Within r2SCAN+D3(BJ), Ga3Ru2La3 in C2/m, #12 is found to have a density of states within about 0.2 eV of the Fermi energy of 0.549 states/eV per atom.
Li6AsSb in P-6m2 was studied in PET-OMat-S+D3(BJ) (machine-learned potential), where its average volume per atom equals 16.5 A^3/atom.
Within MN15-L, V2C in P-3m1, #164 is found to have a density of states within about 0.2 eV of the Fermi energy of 0.363 states/eV per atom.
RhSi2 in Fm-3m, #225 (constrained to the RhGe2 lattice) was studied in DFT-PBEsol, where its density of states within about 0.2 eV of the Fermi energy equals 0.374 states/eV per atom, its avg. Fermi velocity vF equals 7.523 10⁵ m/s, its modulus of rigidity (Hill average) equals 23.39 GPa, its VRH-averaged elastic modulus E equals 64.82 GPa, its elastic stiffness constant C11 equals 113.2 GPa and its elastic stiffness constant C12 equals 84.81 GPa.
RuTiCa4O8 in Cmmm, #65 was studied in DFT (r2SCAN), where its density of states within about 0.4 eV of the Fermi energy equals 0.203 states/eV per atom, its spin polarization near the Fermi level equals -98.98 % and its maximum site-projected spin moment equals 1.423 μB.
Al2CuPt in Cmme, #67 was studied in hybrid DFT (HSE06), where its min. optical phonon freq. at Γ (imag. as negative) equals 88.05 1/cm.
PtTe2 in P-3m1 was studied in DFT (r2SCAN), where its lattice constant a equals 4.047 Å, its D_calc equals 9.622 g/cm^3, its average distance from each atom to its closest neighbor equals 2.706 Å, its min. Te–1NN distance equals 2.706 Å and its longest Te bond length in the first coordination shell equals 2.706 Å. In experiments on PtTe2 (P-3m1), a = 4.01, c = 5.2 Å (CdI2 type (C6)) and the density is 10.16 g/cm³ (moncheite).
thortveitite-type In2Ge2O7 (sheared by +1.5% between the [001] and [010] axes) was studied in PET-OMat-S (machine-learned potential), where its strain-induced change in total energy equals 0.587 meV atom⁻¹ and its shear stress equals 0.932 GPa.
BiGaNb6 in Pm-3, #200 was studied in N12 (remark: doubtful: the cell is unstable against strain in DFT), where its longitudinal sound speed in the polycrystalline material equals 5.075 km/s, its speed of sound (shear waves, polycrystal) equals 2.470 km/s and its ΘD (elastic) equals 315.6 K.
Within HSE06+D3, C8H4N2 in P21/c, #14 (pressurized to 1 GPa) is found to have a computed bandgap of 4.15 eV.
C4H6N2S2Sn in Pmmn, #59 (pressurized to 3 GPa) was studied in HSE06+D3, where its lattice constant a equals 7.315 Å, its unit cell dimension b equals 9.086 Å, its unit-cell parameter c equals 5.411 Å, its D_calc equals 2.447 g/cm^3, its average distance from each atom to its closest neighbor equals 1.242 Å and its min. S–1NN distance equals 1.590 Å. Experiment gives C4H6N2S2Sn (Pmmn) a = 7.769, b = 9.654, c = 5.569 Å (174 K, diffraction, on the paper's own axes).
Pt2La3O7 in I4/mmm, #139 was studied in DFT (r2SCAN), where its heat of formation equals -2.19 eV/atom.
AlCu2Ti3 in P4/mmm, #123 was studied in DFT (r2SCAN), where its heat of formation equals -0.19 eV/atom.
InGa2PAs2 in Imm2, #44 was studied in DFT (r2SCAN), where its heat of formation equals -0.44 eV/atom.
Within HSE06+D3, C5N4 in R3c (at 3 GPa) is found to have an electron effective mass m* of 1.64 mₑ.
Within DFT-PBEsol, Ni4LaCaGe4 in P4/mmm, #123 is found to have an elastic stiffness constant C33 of 160.8 GPa, an elastic stiffness constant C44 of 36.32 GPa, a νH of 0.331, a longitudinal sound speed in the polycrystalline material of 4.825 km/s, a speed of sound (shear waves, polycrystal) of 2.424 km/s and a ΘD (elastic) of 317.9 K.
Within PET-MAD-S 1.6 (machine-learned potential), Sn2Au2Mg2Sr in R-3m, #166 is found to have an elastic stiffness constant C44 of 21.73 GPa, a νH of 0.292, a longitudinal sound speed in the polycrystalline material of 3.353 km/s, a speed of sound (shear waves, polycrystal) of 1.818 km/s and a ΘD (elastic) of 209.9 K.
Sc5SiTe4 in I4/m was studied in PET-OMAD-S (machine-learned potential), where its min. optical phonon freq. at Γ (imag. as negative) equals 59.90 1/cm.
SnMnTl2Te4 in I-42m, #121 was studied in PBEsol+DMFT, where its largest persistent d-electron local moment in the paramagnet equals 4.811 μB and its largest instantaneous d-shell magnetic moment equals 4.832 μB.
IrCr5 in P4/mmm, #123 ((001) in-plane biaxial strain of -3%) was studied in DFT (r2SCAN) (remark: doubtful), where its magnetic moment equals 0.37 μB per atom.
Within AM05, Ba4Pd4Li3AuZn4 in R3m is found to have a density of states within about 0.4 eV of the Fermi energy of 0.507 states/eV per atom.
PaAsTe in P4/nmm was studied in hybrid DFT (HSE06) (remark: doubtful: it includes the strain energy of another functional's geometry), where its heat of formation equals -0.97 eV/atom.
Within DD-r2SCANH, CH3Cl in P21/c, #14 (pressurized to 4 GPa) is found to have a computed bandgap of 8.81 eV.
C20H8Cl2Mn2O8S2 in P-1, #2 was studied in DD-RSH-CAM+SOC, where its computed bandgap equals 4.83 eV.
SiCl3 in R-3, #148 was studied in HSE06+D3, where its average volume per atom equals 31.5 A^3/atom.
zinc-blende CdSe (uniaxially strained by +1.5% along [111]) was studied in DFT (r2SCAN), where its electron effective mass m* equals 0.09 mₑ. Measurements on CdSe (F-43m) find an electron mass of 0.119 m_e (film, doped, 10.5 nm, 4.2 K, cyclotron resonance).
Within hybrid DFT (HSE06), ZrCdSi2O7 in C2, #5 is found to have an average volume per atom of 12.4 A^3/atom.
Cu3Ni7 in C2/m, #12 was studied in MACE-MPA-0 (machine-learned potential), where its modulus of rigidity (Hill average) equals 77.09 GPa, its VRH-averaged elastic modulus E equals 201.5 GPa, its νH equals 0.307, its longitudinal sound speed in the polycrystalline material equals 5.579 km/s, its speed of sound (shear waves, polycrystal) equals 2.944 km/s and its ΘD (elastic) equals 437.6 K.
Within DFT (r2SCAN), Co4PdPt3 in P4mm, #99 is found to have a magnetic moment of 1.19 μB per atom.
CdGa4Sb4S in R3m (+0.8% uniaxial strain along [11-20]) was studied in vdW-DF2 (remark: doubtful: the gap is so narrow that the bands may be crossed or inverted), where its computed bandgap equals 0.02 eV.
Within r2SCAN+D3(BJ), HfSbTe4 in C2, #5 is found to have a D_calc of 6.988 g/cm^3, an average distance from each atom to its closest neighbor of 2.902 Å, a lattice constant a of 14.22 Å, a unit cell dimension b of 8.204 Å, a unit-cell parameter c of 14.95 Å and a lattice angle β of the conventional cell of 117.9 deg.
Within PET-OMat-S (machine-learned potential), Mo3Hf2N4 in P-3m1, #164 (remark: without LO-TO splitting) is found to have a maximum zone-center phonon frequency (no LO-TO splitting) of 540 1/cm.